{"formula": "Sc2Te3", "sg": "R-3m", "case": "sheet, 3 layers", "xc": "PBE+D3(BJ)", "ionization energy [eV]": 5.12}
{"formula": "MoSSe", "sg": "P-3m1", "case": "sheet, 3 layers", "xc": "MS2", "calculated band gap [eV]": 0.86, "experiment": "MoSSe (P3m1): optical gap = 1.78 eV (film, 1 layer, 0 K, photoluminescence of the neutral exciton)"}
{"formula": "romarchite (tin(II) oxide)", "case": "2D sheet, layer count 2", "xc": "DFT-LDA", "electron affinity [eV]": 3.63, "experiment": "SnO (P4/nmm): electron affinity = 3.8 eV (printed film about 4 nm thick, UPS)"}
{"formula": "InAl3O6", "sg": "R3", "case": "neutral In vacancy, 40-atom cell, from the pure elements", "xc": "WC", "remark": "doubtful: it includes the strain energy of another functional's geometry", "formation energy [eV]": 7.88}
{"formula": "Ga2AlP2As", "sg": "I-4m2, no. 119", "xc": "DFT (PBEsol)", "lattice constant a [Å]": 3.906, "lattice constant c [Å]": 16.55}
{"formula": "demicheleite-(Cl) (bismuth thiochloride)", "sg": "Pnma, no. 62", "case": "Sb_S center, substitution level 1/8", "xc": "PBE+D3(BJ)", "net spin moment of the cell [μB]": 0.999, "largest spin moment on one atom [μB]": 0.166}
{"formula": "In4GaP4As", "sg": "Cm, no. 8", "xc": "PET-OMat-S+D3(BJ) (machine-learned potential)", "bulk modulus [GPa]": 64}
{"formula": "Li4ZrPbO6", "sg": "C2, no. 5", "xc": "MACE-MPA-0 (machine-learned potential)", "transverse speed of sound in a polycrystal [km/s]": 2.831, "elastic Debye temperature [K]": 423.8}